Calculated properties

compound, symmetry, method, result, measured
Ba2EuSbO6, Fm-3m, PBE0, m_spin(Eu) 5.87 Bohr magnetons, -
YNiSb, F-43m, DFT-PBE, a-axis lattice constant 6.366 Å, a = 6.312 Å (diffraction)
K2Cd(CN)4, Fd-3m, MS2, bulk elastic modulus 16 GPa, -
chalcopyrite ZnGeAs2, "I-42d, tetragonal", BEEF-vdW, C33 87.5 GPa; C44 46.7 GPa; C66 45.4 GPa, -